Computed values

- HfZr2In3 in Cmmm: r2SCAN cell volume per atom 21.7 Å^3/atom
- Ag2PuCl6 in P42/mnm: r²SCAN+U cell volume per atom 26.9 Å^3/atom
- HfTi2Mo in Immm: r2SCAN cell volume per atom 17.9 Å^3/atom
- Cs2Li2B2P4O15 in P-1: r2SCAN cell volume per atom 13.8 Å^3/atom
- C10H7BF2 in P21/c: r²SCAN+rVV10 cell volume per atom 9.7 Å^3/atom
- Ni8Si2P in C2/m: r2SCAN cell volume per atom 10.8 Å^3/atom
- Be3(AsO4)2·2H2O in C2/c: r2SCAN cell volume per atom 9.9 Å^3/atom [lab value: volume = 9.80 Å³/atom (120 K, diffraction)]
- Ba6S5I in C2/m: r²SCAN+rVV10 cell volume per atom 33.8 Å^3/atom
- Rb3TlOs2O8 in P-3m1: r2SCAN cell volume per atom 20.2 Å^3/atom
- Sr3Mn2AlO9 in P-3m1: r²SCAN+U cell volume per atom 11.0 Å^3/atom
- SrMg in Pm-3m: r2SCAN cell volume per atom 37.0 Å^3/atom
- La2Cu4ZnSi3 in P-4m2: r2SCAN cell volume per atom 17.2 Å^3/atom
- Hf3Zr3AlBi2 in P-62m: r2SCAN cell volume per atom 22.6 Å^3/atom
- Y3Pt12Al in P4/mmm: r2SCAN cell volume per atom 16.6 Å^3/atom
- Cs4SnS4 in P42/nmc: r²SCAN+rVV10 cell volume per atom 37.9 Å^3/atom
- CaLa2Te4 in P2/m: r²SCAN+rVV10 cell volume per atom 37.7 Å^3/atom